lithium oxide Li2O (Pnma), iridium substitutional on lithium (3-fold site), with 6.25% iridium | DFT (PBEsol) | calculated largest energy gap near the Fermi level 2.210 eV | calculated electronic gap between occupied and empty levels 2.210 eV; vs measured: undoped Li2O (Fm-3m): band gap 8.0 eV
Ga3Al3As4Sb2 (P3m1) | HSE12 | calculated largest energy gap near the Fermi level 0.797 eV | calculated electronic gap between occupied and empty levels 0.797 eV
Ag2O3 (Fdd2) | hybrid DFT (HSE06) | calculated largest energy gap near the Fermi level 1.858 eV | calculated electronic gap between occupied and empty levels 1.858 eV
silver gold aluminum oxide AgAuAl2O4 (P-6m2), neutral gold-site vacancy, supercell of 32 atoms | DFT (PBEsol) | calculated largest energy gap near the Fermi level 1.156 eV | calculated electronic gap between occupied and empty levels 0.000 eV
α-NiMoO4 (C2/m), Cr substituting for Ni (site 2 of 2), 1 in 4 | HSE03 | calculated largest energy gap near the Fermi level 2.807 eV | calculated electronic gap between occupied and empty levels 0.000 eV | total spin magnetic moment of the cell 8 μB | maximum site-projected spin moment 2.468 μB; vs measured: undoped NiMoO4 (C2/m): band gap 2.2 eV
AgHgSI (Pmma), selenium substitutional on iodine (6-fold site), substituted fraction x = 1/8 | sX-LDA | calculated largest energy gap near the Fermi level 1.205 eV | calculated electronic gap between occupied and empty levels 0.425 eV | total spin magnetic moment of the cell 1 μB | maximum site-projected spin moment 0.454 μB
vanadium cobalt antimonide V4Co5Sb5 (I-4), neutral antisite antimony on the vanadium sublattice, supercell of 28 atoms | DFT (PBEsol) | calculated largest energy gap near the Fermi level 0.563 eV | calculated electronic gap between occupied and empty levels 0.563 eV
ordered CdS0.875Se0.125 (Pmm2), neutral antisite sulfur on the cadmium sublattice (site 5 of 6), supercell of 32 atoms | CAM-B3LYP | calculated largest energy gap near the Fermi level 4.258 eV | calculated electronic gap between occupied and empty levels 4.258 eV
Zn2PN3 (Cmc21), Sb substituting for P, 8.33% Sb | hybrid DFT (HSE06) | calculated largest energy gap near the Fermi level 3.716 eV | calculated electronic gap between occupied and empty levels 3.716 eV; vs measured: Zn2PN3 (Cmc21): optical gap 3.7 eV (at an unstated temperature, by diffuse reflectance spectroscopy, on a powder)
wurtzite ZnO (P63mc), Sc substituting for Zn, 1 in 18 | DFT (r2SCAN) | calculated largest energy gap near the Fermi level 1.357 eV | calculated electronic gap between occupied and empty levels 0.000 eV; vs measured: undoped ZnO (hexagonal, P63mc): band gap 3.35 eV
In2AlBSb4 (Pmm2), gallium substitutional on indium, substituted fraction x = 1/8 | HISS+SOC | calculated largest energy gap near the Fermi level 0.473 eV | calculated electronic gap between occupied and empty levels 0.473 eV
CuInSiTe4 (I-4), manganese substitutional on copper, substituted fraction x = 1/5 | HISS | calculated largest energy gap near the Fermi level 1.805 eV | total spin magnetic moment of the cell 4 μB | maximum site-projected spin moment 4.578 μB
MgCd5S2Te4 (P1), neutral hydrogen interstitial, supercell of 24 atoms | DFT (PBEsol) | calculated largest energy gap near the Fermi level 0.277 eV | calculated electronic gap between occupied and empty levels 0.000 eV
Rb3NaMo2O8 (P-3m1), Ta substituting for Mo, 1 in 6 | DD-PBE0 | calculated largest energy gap near the Fermi level 4.950 eV | calculated electronic gap between occupied and empty levels 2.514 eV | total spin magnetic moment of the cell 1 μB | maximum site-projected spin moment 0.364 μB; vs measured: undoped Rb3NaMo2O8 (P-3m1): optical gap 4.84 eV (UV-vis-NIR diffuse reflectance edge)
bismuth niobium oxide BiNbO4 (P-1), platinum substitutional on niobium (site 1 of 2), substituted fraction x = 1/4 | hybrid DFT (HSE06) | calculated largest energy gap near the Fermi level 2.421 eV | calculated electronic gap between occupied and empty levels 0.000 eV; vs measured: undoped BiNbO4 (P-1): band gap 3.36 eV (powder, diffuse reflectance)
thallium gold sulfide Tl2Au4S3 (Pmmn) | evGW0@r2SCAN | calculated largest energy gap near the Fermi level 1.489 eV | calculated electronic gap between occupied and empty levels 1.489 eV; vs measured: Tl2Au4S3 (phase not stated): band gap 1.63 eV (direct)